First-principles data

silicon dioxide (Imma, No. 74), +1.6% biaxial strain in the (100) plane; GGA-PBE; lowest q = 0 optical phonon frequency ν_opt (minus sign if imaginary) -33.03 cm-1
BaAgAs (P63/mmc); PBE+D3(BJ); V/N 27.2 Å^3/atom [experiment: volume = 27.32 Å³/atom (diffraction)]
TaNbN2 (C2/m, No. 12), at 6 GPa; r²SCAN; longest Ta bond length in the first coordination shell 2.236 angstrom; (V − V0)/V0 -1.814 %
GeSi2 (Cm, No. 8), -0.75% uniaxial strain along [001]; LDA; directional harmonic mean hole mass ⟨1/mh*⟩⁻¹ 0.183 m0
NbTi2W3N6 (P3m1, No. 156); LDA (VWN); density of states N(E) averaged over approximately EF ± 0.4 eV 0.409 states/eV per atom
Ga3AlPAs3 (Cm), +0.8% biaxial strain in the (010) plane; SevenNet-l3i5+D3(BJ) (machine-learned potential); V/N 22.3 Å^3/atom
RuNiSi2 (P21, No. 4); GGA-PBEsol; unit-cell edge length a 4.557 angstrom; unit cell dimension b 4.600 angstrom; unit cell dimension c 4.558 angstrom; crystal density 7.505 g cm⁻³; mean NN distance 2.366 angstrom; β angle of the conventional unit cell 90.01 deg
Bi2Se2Te, sheet, -0.75% biaxial strain in its plane; PBE+D3(BJ); strain energy 0.891 meV atom⁻¹; mean normal membrane stress (tension positive) -0.628 N/m
Re2S3Se, free-standing 2D crystal; PBEsol+SOC (remark: doubtful); work function φ 4.37 eV
yavapaiite-type BaGeP2O8, -1% uniaxial strain along [100]; GGA-PBEsol; V/N 13.0 Å^3/atom [experiment: unstrained BaGeP2O8 (C2/m): volume = 12.95 Å³/atom (293 K, diffraction)]
SiGe3 (P3m1, No. 156); r2SCAN+SOC (remark: doubtful: it includes the strain energy of another functional's geometry); E_form 0.02 eV/atom
InAlPSb (P-4m2, No. 115), -3% uniaxial strain along [100]; GGA-PBEsol (remark: without LO-TO splitting); highest-frequency Γ mode without LO–TO splitting 378 cm-1
Sn6SSe2Te3 (C2/m); PET-OMat-S (machine-learned potential); V/N 29.7 Å^3/atom
SrCaScReO6 (F-43m); GGA-PBEsol; magnetic moment 0.07 μ_B/atom
CoNi3Si8 (P4/mmm, No. 123), +2% biaxial strain in the (001) plane; GGA-PBEsol; density of states N(E) averaged over approximately EF ± 0.4 eV 0.221 states/eV per atom
InAlO3 (R3c, No. 161); r²SCAN; V/N 10.2 Å^3/atom